Calculated properties

## monoclinic Ta2NbCN2 (space group Cm, #8)
PBE results
electronic density of states near the Fermi level (within about 0.4 eV): 0.237 states/eV per atom
energy difference ΔE with respect to the Amm2 ordered configuration: -3.195 meV per atom

## Ti2HfMoSi4 (space group Pmm2)
PET-OMat-S (machine-learned potential) results
heat of formation: -0.4 eV atom⁻¹

## SnPbSSe (space group Pmc21)
rVV10 results
heat of formation: -0.6 eV atom⁻¹

## trigonal Co9Cu5 (space group P3m1, #156), biaxial ε∥ = -2.4%, (0001) plane
PBEsol results
electronic density of states near the Fermi level (within about 0.4 eV): 0.879 states/eV per atom
spin polarization near EF: -51.24 %
largest local magnetic moment (spin contribution): 1.622 Bohr magnetons
strain energy per atom: 19.76 meV per atom
mean in-plane stress (negative in compression): -12.84 GPa

## monoclinic Ag5Ti2F13 (space group C2/m, #12), biaxial ε∥ = +0.5%, (001) plane
RPBE results
remark: doubtful
me*: 3.02 m₀

## beta-BiI (space group C2/m), +1.2% biaxial strain in the (100) plane
r2SCAN+D3(BJ) results
largest Bi–ligand distance in the first coordination shell: 3.129 Å
εzz (z normal to the (100) plane): -1.032 %

## cubic zirconium orthosilicate (space group F-43m, #216), ε_biax = -1.5% in the (110) plane, all other strains zero
SevenNet-0 (machine-learned potential) results
lowest Γ-point phonon frequency excluding acoustic modes (imaginary reported as negative): -94.01 cm⁻¹

## tetragonal La2TiFeO6 (space group P4/mmm, #123)
CHGNet 0.3.0 (machine-learned potential) results
average volume per atom: 12 Å³ per atom

## tetragonal ordered Al0.5Ga0.5Sb (space group P-4m2, #115)
PBE+D3(BJ) results
average volume per atom: 29 Å³ per atom

## monoclinic yttrium niobate (space group P2/c, #13)
PBE results
me*: 1.98 m₀

## Ta3SbSe10 (space group P4mm)
r2SCAN+rVV10 results
remark: doubtful: it includes the strain energy of another functional's geometry
heat of formation: -0.1 eV atom⁻¹

## orthorhombic LiSbTe2 (space group Pmma, #51)
MACE-MPA-0 (machine-learned potential) results
average volume per atom: 29 Å³ per atom

## AgCuSn2 (space group P-3m1)
r2SCAN results
remark: doubtful: it includes the strain energy of another functional's geometry
heat of formation: 0.0 eV atom⁻¹

## trigonal Mg2CdZnO4 (space group P3m1, #156), ε_biax = +3.6% in the (11-20) plane, all other strains zero
LDA results
strain energy per atom: 26.78 meV per atom
mean in-plane stress (negative in compression): 8.868 GPa

## rhombohedral Ti4C3N (space group R-3m, #166), biaxial ε∥ = -2.4%, (0001) plane
PBEsol results
lattice constant a: 2.951 Å
unit cell dimension c: 29.96 Å
density: 5.325 g/cc
average nearest-neighbor distance ⟨dNN⟩: 2.099 Å
minimum first-shell distance around N: 2.120 Å
largest N–ligand distance in the first coordination shell: 2.120 Å

## tetragonal silicon disulfide, biaxial ε∥ = -1.5%, (001) plane
GW (G0W0 from PBE) results
calculated smallest direct gap: 4.043 eV

## hexagonal VWN2 (space group P-6m2, #187)
r2SCAN results
average volume per atom: 9 Å³ per atom

## 2H beta-gallium(II) selenide, biaxial ε∥ = +1%, (0001) plane
HSE06@PBE results
calculated band-gap energy: 1.3 eV
expt.: unstrained GaSe (P63/mmc): band gap 2.0 eV

## CaZnO2 (space group P-6m2)
r2SCAN results
stiffness matrix element C13: 70.98 GPa
stiffness matrix element C33: 222.9 GPa
stiffness matrix element C44: 66.89 GPa

## trigonal Ag2CuIn (space group P3m1, #156)
PET-MAD-S 1.6 (machine-learned potential) results
average volume per atom: 18 Å³ per atom

## cubic NiFe2 (space group Fm-3m, #225)
PBE results
remark: without LO-TO splitting
highest-frequency Γ mode without LO–TO splitting: 266 cm⁻¹

## trigonal TiTa3Co8 (space group P3m1, #156), -1.5% [0001] uniaxial strain
EAM (force field) results
strain energy per atom: 1.964 meV per atom
uniaxial stress σ (positive in tension): -3.202 GPa

## trigonal AuCu2In3 (space group P-3m1, #164)
PET-OMat-S (machine-learned potential) results
stiffness matrix element C44: 21.65 GPa
Poisson's ratio (Hill): 0.425

## rhombohedral PtNiSi4 (space group R-3m, #166), at a pressure of 2.5 GPa
SevenNet-l3i5 (machine-learned potential) results
remark: doubtful: it relaxed to a cell whose proportions differ from the given one's by over 8%
average volume per atom: 14 Å³ per atom

## orthorhombic Ag3Cu3SnSb (space group Pmm2, #25)
r2SCAN+D3(BJ) results
remark: doubtful: it includes the strain energy of another functional's geometry
heat of formation: 0.1 eV atom⁻¹

## rhombohedral ordered Zr0.5Hf0.5O2 (space group R-3m, #166)
MACE-MPA-0 (machine-learned potential) results
heat of formation: -3.6 eV atom⁻¹

## trigonal TiCo6Ge3Si3 (space group P3m1, #156), biaxial ε∥ = -2%, (0001) plane
PBEsol results
net spin moment: 0.0 μ_B/atom

## trigonal In2Ga2SSe3 (space group P3m1, #156), biaxial ε∥ = +1.5%, (0001) plane
PBE+D3(BJ) results
remark: without LO-TO splitting
highest-frequency Γ mode without LO–TO splitting: 278 cm⁻¹

## ScGaN2 (space group P4/mmm), +0.8% uniaxial strain along [110]
HSE03 results
calculated band-gap energy: 0.3 eV

## orthorhombic NaScBi2As2 (space group Pmm2, #25)
r2SCAN results
heat of formation: -0.5 eV atom⁻¹

## monoclinic PdNi3Ge4 (space group Pm, #6)
PBEsol results
average volume per atom: 14 Å³ per atom

## cubic manganese gallium nitride (space group Pm-3m, #221), NSP calculation
PBEsol results
electronic density of states near the Fermi level (within about 0.4 eV): 1.379 states/eV per atom
energy relative to the FM-initialized state: 102.9 meV per Mn atom